First-principles data

In<sub>3</sub>AlSb<sub>2</sub>As<sub>2</sub> (P3m1); DFT (PBEsol); lowest zone-centre optic mode frequency (negative when imaginary): 28.16 cm-1
V5Au7 (C2/m); DFT (PBEsol); net spin moment: 0.36 μB per atom
InS (I4/mmm), at 0.5 GPa; HSE06 hybrid DFT; volume per atom: 22.1 Å^3/atom [expt.: InS (Pnnm) at ambient pressure: volume 23.29 Å³/atom (diffraction)]
Li<sub>2</sub>RhGa (F-43m), -1.2% biaxial strain in the (001) plane; MACE-MPA-0 (machine-learned potential); E<sub>strained</sub> − E<sub>unstrained</sub>: 1.064 meV atom⁻¹; mean in-plane stress (negative in compression): -1.024 GPa
Al<sub>2</sub>GeSe (I-42d), -0.8% biaxial strain in the (001) plane; SevenNet-0 (machine-learned potential); volume per atom: 23.7 Å^3/atom
AcInOSe<sub>2</sub> (P4/nmm), on the lattice of AcInOS2; HSE06 hybrid DFT; theoretical direct gap E<sub>g</sub>,dir: 1.449 eV; hole conductivity effective mass (directional harmonic mean): 0.481 m0
MnIr<sub>4</sub>Ge<sub>6</sub> (I-42m), on the lattice of MnCo4Ge6; r2SCAN meta-GGA; net spin moment: 0.41 μB per atom
Ba2CoAu (R3m); PBEsol+SOC; mean density of states in a window of roughly ±0.2 eV centred on E<sub>F</sub>: 1.483 states/eV per atom; maximum local spin moment: 1.198 μB; maximum absolute local orbital moment: 0.176 μB
Ga3AlPAs3 (P3m1), +2% biaxial strain in the (10-10) plane; r2SCAN meta-GGA; volume per atom: 22.8 Å^3/atom
ordered AuCd<sub>0.5</sub>Zn<sub>0.5</sub> (P4/mmm), started as P4/mmm; SCAN; theoretical bandgap energy: 0.00 eV
C<sub>30</sub>H<sub>12</sub>O<sub>4</sub> (P-1), at 2 GPa; HSE06+D3(BJ); theoretical direct gap E<sub>g</sub>,dir: 1.835 eV [expt.: C30H12O4 (P-1): optical gap 2.2 eV (film, UV-vis absorption onset)]
cuprite Cu<sub>2</sub>O; BLYP; theoretical direct gap E<sub>g</sub>,dir: 0.640 eV [expt.: band gap 2.2 eV (0 K)]
Cu<sub>2</sub>HgGeSe<sub>2</sub>Te<sub>2</sub> (Amm2), +1.2% uniaxial strain along [100]; GAM; E<sub>strained</sub> − E<sub>unstrained</sub>: 0.511 meV atom⁻¹; uniaxial stress (tension positive): 0.559 GPa
Ag2HgSnS2Se2 (Amm2); TM; theoretical bandgap energy: 0.00 eV
CrAl (Fd-3m), +3% biaxial strain in the (110) plane; HISS; net spin moment: 0.00 μB per atom
CoTeBr (P3m1), on the lattice of RhTeBr; r2SCAN+rVV10; elastic constant C<sub>33</sub>: 15.41 GPa; elastic constant C<sub>44</sub>: 6.69 GPa; VRH Poisson's ratio: 0.202
Sr2TaNO3 (Immm), at 8 GPa; HSE06 hybrid DFT (remark: doubtful); electron effective mass m*: 0.27 m0
Ti<sub>2</sub>NbAl (P4/mmm); r2SCAN meta-GGA; density: 5.304 g/cc; mean nearest-neighbour (NN) spacing: 2.792 Å; unit-cell edge length a: 3.296 Å; lattice parameter c: 6.212 Å; Nb-site bond length averaged over the 14 nearest neighbours: 2.976 Å
FeGaAl (I4mm), at 2 GPa; OFR2; volume per atom: 12.2 Å^3/atom
LuNbN<sub>2</sub> (P6<sub>3</sub>/mmc); PET-OMAD-S (machine-learned potential); elastic constant C<sub>44</sub>: 171.5 GPa; VRH Poisson's ratio: 0.200; longitudinal sound speed in the polycrystalline material: 6.426 km/s; transverse acoustic velocity v<sub>T</sub> in polycrystalline form: 3.934 km/s; elastic Debye temperature θ<sub>D</sub>: 576.3 K
RhAuCu<sub>4</sub> (Pmmm), +1.5% biaxial strain in the (001) plane; PET-OMAD-S (machine-learned potential); E<sub>strained</sub> − E<sub>unstrained</sub>: 3.204 meV atom⁻¹; mean in-plane stress (negative in compression): 2.696 GPa
ZrPdSi (P-62m); r2SCAN meta-GGA; B<sub>0</sub>: 169 GPa
Lu<sub>3</sub>CuO<sub>6</sub> (P-1), -3% uniaxial strain along [010]; r2SCAN meta-GGA; E<sub>strained</sub> − E<sub>unstrained</sub>: 11.49 meV atom⁻¹; uniaxial stress (tension positive): -9.384 GPa
Cd<sub>2</sub>Pb<sub>2</sub>SeTe<sub>3</sub> (Fmm2); HSE06 hybrid DFT; theoretical direct gap E<sub>g</sub>,dir: 1.305 eV
CuZrF<sub>6</sub> (P-31c); SevenNet-l3i5 (machine-learned potential); elastic constant C<sub>11</sub>: 48.31 GPa; elastic constant C<sub>12</sub>: 10.84 GPa; elastic constant C<sub>13</sub>: 22.11 GPa; elastic constant C<sub>33</sub>: 83.30 GPa; elastic constant C<sub>44</sub>: -22.48 GPa
Ca2NiO4 (I4/mmm), spins ferromagnetic; HSE06 hybrid DFT; theoretical bandgap energy: 0.00 eV
MgFeC<sub>2</sub>O<sub>6</sub> (R-3); DFT (PBEsol); net spin moment: 0.40 μB per atom
MnFePt<sub>2</sub>Ni<sub>4</sub> (Pmm2); BEEF-vdW; net spin moment: 1.23 μB per atom
Ti<sub>2</sub>PtNiSi<sub>2</sub> (R3m); PET-OMat-S (machine-learned potential); B<sub>0</sub>: 163 GPa
ZrTi<sub>3</sub>Co<sub>2</sub>Ge<sub>2</sub> (Pm); r2SCAN+rVV10; mean density of states in a window of roughly ±0.2 eV centred on E<sub>F</sub>: 0.744 states/eV per atom
C12H8AuN5O3 (C2), under biaxial strain of -0.75% in the (001) plane; r2SCANh; theoretical bandgap energy: 2.24 eV
WO<sub>3</sub> (Pbcn), -2% biaxial strain in the (001) plane; DFT (PBEsol) (remark: doubtful); electron effective mass m*: 0.37 m0 [expt.: unstrained WO3 (P21/c): electron mass 0.9 m_e (298 K, approximate value)]